Q: What does r²SCAN give for tetragonal ZrTiSi [P4/nmm]?
A: The average volume per atom is 17.6 Å³ per atom.

Q: What does GGA-PBEsol give for tetragonal CaMgS2 [P4/mmm]?
A: The average volume per atom is 20.1 Å³ per atom.

Q: What does r²SCAN give for tetragonal CdP2 [I4122] (keeping the CdAs2 lattice)?
A: The computed smallest valence-to-conduction band gap at the same k-point is 1.269 eV.
When unstrained CdP2 (P43212) is measured, the band gap is 2.02 eV (single crystal, 293 K).

Task: estimate the r²SCAN result for rhombohedral Ba2GaAl [R3m] ((0001) biaxial strain, ε = +4.5%).
Answer: N(E) within ~0.2 eV of E_F 0.545 states/eV per atom, energy relative to the unstrained structure 31.77 meV/atom and direction-averaged in-plane stress σ_ip (positive for tension) 2.500 GPa

Q: What does r²SCAN give for cubic NiCuTe [F-43m] ((001) biaxial strain, ε = -2%)?
A: The softest optical mode frequency at q = 0 (negative if unstable) is 105.9 cm-1.

Q: What does EAM (force field) give for orthorhombic WTaMo4 [Cmmm]?
A: The average volume per atom is 16.0 Å³ per atom.

Task: estimate the GGA-PBEsol result for tetragonal Sr2CuZnO4 [P4/mmm].
Answer: bulk elastic modulus 78 GPa

Q: What does PET-OMAD-S (machine-learned potential) give for rhombohedral CaPdAuGa [R3m]?
A: The bulk elastic modulus is 57 GPa.

Q: What does HSE06@PBE give for cubic CsCdCl3 [Pm-3m] (+4.5% biaxial strain in the (001) plane)?
A: The computed smallest valence-to-conduction band gap at the same k-point is 3.342 eV.
Experiment gives unstrained CsCdCl3 (P63/mmc) an optical gap of 4.75 eV (optical absorption).

Q: What does r²SCAN give for KNa2Au3SbP [R3m] (-1.6% biaxial strain in the (0001) plane)?
A: The cell parameter a is 5.790 angstrom, the lattice constant c is 20.29 angstrom, the calculated density is 7.011 g/cc, the mean NN distance is 2.773 angstrom, the minimum first-shell coordination distance d_min of Sb is 2.717 angstrom and the longest Sb–X distance (X = first-shell neighbor) is 2.717 angstrom.

Q: What does SCAN give for omega-phase Ti (+0.75% [0001] uniaxial strain)?
A: The N(E) within ~0.2 eV of E_F is 0.862 states/eV per atom, the avg. Fermi velocity v_F is 2.330 10⁵ m/s, the energy relative to the unstrained structure is 0.482 meV/atom and the longitudinal stress in uniaxial tension (+) or compression (−) is 1.886 GPa.

Task: estimate the r2SCAN+D3(BJ) result for monoclinic Se2Cl [C2/m].
Answer: average volume per atom 25.7 Å³ per atom

Q: What does HISS give for cubic TaNiSi [F-43m]?
A: The softest optical mode frequency at q = 0 (negative if unstable) is 246.9 cm-1.

Q: What does GGA-PBEsol give for Al3NPAs [Imm2] (+0.5% uniaxial strain along [010])?
A: The energy relative to the unstrained structure is 0.173 meV/atom and the longitudinal stress in uniaxial tension (+) or compression (−) is 0.665 GPa.

Task: estimate the GGA-PBEsol result for monoclinic Y2ScAg3O6 [C2/m] (remark: without LO-TO splitting).
Answer: highest Γ-point phonon frequency 619 cm-1

Task: estimate the evGW@r2SCAN result for monoclinic BiSO3F [P21/m].
Answer: computed energy band gap 5.84 eV